Within r²SCAN, Al<sub>32</sub>O [P-43m, no. 215] (NM calculation) is found to have a volume of 16 Å³/atom. ScSbO<sub>4</sub> [Pbcn, no. 60] was studied in r²SCAN+rVV10, where its volume equals 12 Å³/atom. Within r²SCAN, Ba<sub>7</sub>Sn(BO<sub>3</sub>)<sub>6</sub> [R-3, no. 148] is found to have a volume of 15 Å³/atom. Measurements on it find a volume of 14.82 Å³/atom (293 K, diffraction). La<sub>5</sub>Ni<sub>2</sub>Cu<sub>5</sub> [C2/m, no. 12] was studied in r²SCAN, where its volume equals 22 Å³/atom. Within r²SCAN, Sr24Hf3MoO32 [P4/mmm] is found to have a volume of 17 Å³/atom. Within r²SCAN, Mg33Pt16Sn15 [Fmm2] (no spin) is found to have a volume of 19 Å³/atom. monazite-type praseodymium vanadate was studied in r²SCAN, where its volume equals 14 Å³/atom. Within r²SCAN, Fe2Be3B [R-3m] is found to have a volume of 8 Å³/atom. Within r²SCAN, orthorhombic GdVO<sub>3</sub> is found to have a volume of 11 Å³/atom. Sc<sub>2</sub>CuAl<sub>3</sub> [P6<sub>3</sub>/mmc, no. 194] was studied in r²SCAN, where its volume equals 17 Å³/atom. GdScO3 [Pnma] was studied in r²SCAN+rVV10, where its volume equals 12 Å³/atom. Experimentally, it has a volume of 12.47 Å³/atom (diffraction). Within r²SCAN, Zr<sub>3</sub>Sb [I-4, no. 82] (NM calculation) is found to have a volume of 23 Å³/atom. Within r²SCAN, LaFeRhSi<sub>2</sub> [P4/nmm, no. 129] is found to have a volume of 17 Å³/atom. Sr<sub>11</sub>Bi<sub>10</sub> [Immm, no. 71] was studied in r²SCAN+rVV10, where its volume equals 36 Å³/atom. SrSn2As2 [R-3m] was studied in r²SCAN+rVV10, where its volume equals 28 Å³/atom. Measurements on it find a volume of 27.27 Å³/atom (diffraction). Within r²SCAN+rVV10, HfTaGe [Pnma, no. 62] is found to have a volume of 18 Å³/atom.